First-principles data

GGA-PBE predicts that a 2D sheet of Sn$_2$Ge$_2$Te$_3$Se has an average distance from each atom to its closest neighbor of 2.738 Å, a thickness d from the bottommost to the topmost atom of 3.061 Å, a lattice constant a of 8.691 Å, a unit-cell parameter b of 9.212 Å, an average distance from Se to its 3 nearest neighbors of 2.666 Å and an average distance from Te to its 3 nearest neighbors of 2.959 Å.

GGA-PBE predicts that Ti$_3$CN$_2$ (0 0 1) in Immm, orthorhombic (18.2 Å thick film) has an average distance from each atom to its closest neighbor of 2.096 Å, a film thickness (nucleus to nucleus) of 16.54 Å and a smallest interatomic separation of 2.019 Å.

In experiments on Li2RhGa (F-43m), a = 6.032 Å (diffraction). GGA-PBEsol predicts that Li$_2$RhGa in F$\bar{4}$3m, cubic has a lattice constant a of 5.948 Å.

optB88-vdW predicts that a 2D sheet of Pt$_2$SSe$_3$ in P2/m, monoclinic (1-layer) has an EA of 4.72 eV.

r²SCAN gives Ti$_2$CS (11$\bar{2}$0) in P6$_3$/mmc, hexagonal (4.7 Å thick film) a surface energy per unit area of 2.32 J/m2.

DFT-LDA predicts that GaBP2 in P3m1 (remark: doubtful: the gap is so narrow that the bands may be inverted) has a hole effective mass (harmonic mean over directions) of 0.317 m_0.

GGA-PBEsol gives a Bi-for-Ru substitution in orthorhombic RuTe$_2$ (1 of 8 replaced) (remark: doubtful: it includes the strain energy of another functional's geometry) a substitution energy of 3.26 eV.

AM05 gives neutral Cu on the Ge site in kesterite-type Cu$_2$ZnGeSe$_4$ (32-atom simulation cell, with respect to the elemental phases) (remark: doubtful: it includes the strain energy of another functional's geometry) an E$_{form}$ of 0.89 eV.

GGA-PBEsol gives a substitutional N impurity in 2H-Si (biaxial ε$_∥$ = -1.5% on (0001), 2.78% N) a lattice constant a of 3.769 Å, a unit-cell parameter c of 6.256 Å, an avg. dopant–NN distance (4 neighbors) of 1.990 Å and a volume change per atom of -1.828 %.

As measured, NbC (Fm-3m) has a work function of 3.8 eV. r²SCAN gives the (001) surface of rock-salt NbC in Fm-3m (11.1 Å film) an E$_{vac}$ − E$_F$ of 3.65 eV.

Measurements on bulk Ba2YNbO6 (Fm-3m) find a band gap of 3.8 eV (powder, diffuse reflectance). GGA-PBEsol predicts that Ba$_2$YNbO$_6$ (1 1 0) in Fm$\bar{3}$m, cubic (8.9 Å thick film) has a calculated minimum direct energy gap of 2.396 eV.

GGA-PBE gives tetragonal SrMoO$_4$ (0 0 1) (12.2 Å thick film) an EA of 3.54 eV.